DFT results

Formula & Symmetry & Case & Theory & Remark & Result & experiment \\
\hline
La3Cr5SiO14 & P3 & - & PBE+U & - & highest spin moment of any atom 2.960 μB & - \\
TaVP2 & C2 & -0.5% biaxial strain parallel to (001) & r²SCAN & - & energy relative to the unstrained structure 1.075 meV atom⁻¹; mean in-plane stress σ∥ (positive = tensile) -2.266 GPa & - \\
SrTiPt2Ga2 & Imm2 & at 0.5 GPa & GGA-PBE & - & a 3.794 Å; unit-cell parameter b 8.574 Å; lattice constant c 7.358 Å; density 9.228 g/cm3; average nearest-neighbour interatomic distance 2.683 Å & - \\
Hf3N2O3 & Cmcm & -2.25% uniaxial deformation along [100], cell otherwise fixed & r²SCAN & - & CBM effective mass 0.90 m0 & - \\
GdCuInO4 & I4mm & at p = 6 GPa & GGA-PBEsol & - & mean atomic volume 11.6 Å³/atom & - \\
Al2AsSb & R3m & - & PBEsol+D3(BJ) & - & lowest ω_opt(Γ) (< 0 if imaginary) 53.08 1/cm & - \\
A15 V3Si & Pm-3n & at p = 12 GPa & r²SCAN & doubtful & lowest ω_opt(Γ) (< 0 if imaginary) 94.39 1/cm & - \\
RuB4 & Pnnm & - & DFT-LDA & - & ΔHf -0.01 eV atom⁻¹ & - \\
InGaZnO4 & R3m & +1.6% biaxial strain in (0001), no Poisson relaxation & r2SCAN+rVV10 & - & energy relative to the unstrained structure 7.486 meV atom⁻¹; mean in-plane stress σ∥ (positive = tensile) 6.233 GPa & - \\
Fe3Co2Pt7 & P-4m2 & - & GGA-PBE & - & magnetization M 1.25 μB per atom & - \\
Pb6PAs3 & R-3m & +0.5% biaxial strain parallel to (0001) & rev-vdW-DF2 & - & mean atomic volume 34.6 Å³/atom & - \\
GaBNP & P3m1 & - & GGA-PBEsol & - & density 4.452 g/cm3; average nearest-neighbour interatomic distance 1.774 Å; a 3.179 Å; lattice constant c 5.350 Å; Ga-site bond length averaged over the 3 nearest neighbours 1.963 Å & - \\
tetragonal BaTiO3 & - & - & GW (G₀W₀@LDA) & - & calculated Eg^dir 3.945 eV & smallest direct gap = 3.05 eV (tetragonal, single crystal, 298 K, from k^2 extrapolation, optical absorption edge) \\
MnIrGa2 & P4/mmm & under uniaxial strain of +1% in the [100] direction & GGA-PBEsol & - & mean atomic volume 13.4 Å³/atom & - \\
PtPdGeSi & Pmc21 & - & LAK & doubtful: it includes the strain energy of another functional's geometry & ΔHf -0.39 eV atom⁻¹ & - \\
SnSiO4 & Pnc2 & - & MACE-MPA-0 (machine-learned potential) & without LO-TO splitting & highest-frequency Γ mode without LO–TO splitting 789 1/cm & - \\
Ni & Fm-3m & - & r²SCAN & - & incompressibility 220 GPa & bulk modulus = 186 GPa (isothermal) \\
Ag3Al5 & P4/mmm & - & EAM (force field) & - & Hill shear modulus 28.69 GPa; modulus of elasticity (Hill average) 78.64 GPa; elastic stiffness coefficient c11 130.9 GPa; elastic stiffness coefficient c12 89.92 GPa; elastic stiffness coefficient c13 86.95 GPa; elastic stiffness coefficient c33 123.0 GPa & - \\
LuCuAsI & P3m1 & - & GGA-PBEsol & - & density 7.018 g/cm3; average nearest-neighbour interatomic distance 2.483 Å; a 4.206 Å; lattice constant c 6.801 Å; first-shell ⟨d⟩ at the As site 2.286 Å & - \\
zinc-blende HgSe & F-43m & +2.4% biaxial strain in the (111) plane & r²SCAN & - & mean atomic volume 30.3 Å³/atom & unstrained HgSe (F-43m): volume = 28.07 Å³/atom (diffraction) \\
SnC8Si & P1 & - & GFN1-xTB (tight binding) & - & electronic density of states near the Fermi level (within about 0.4 eV) 0.108 states/eV per atom & - \\
YAl2Cu3O6 & C2/m & - & GGA-PBEsol & - & Al-site bond length averaged over the 6 nearest neighbours 1.938 Å & - \\
MoGeSi & I4mm & under uniaxial strain of +1.5% in the [001] direction & MACE-MPA-0 (machine-learned potential) & - & energy relative to the unstrained structure 3.407 meV atom⁻¹; tension-positive uniaxial stress 4.963 GPa & - \\
Mn3Sn & I4/mmm & - & DFT-LDA & - & magnetization M 0.23 μB per atom & - \\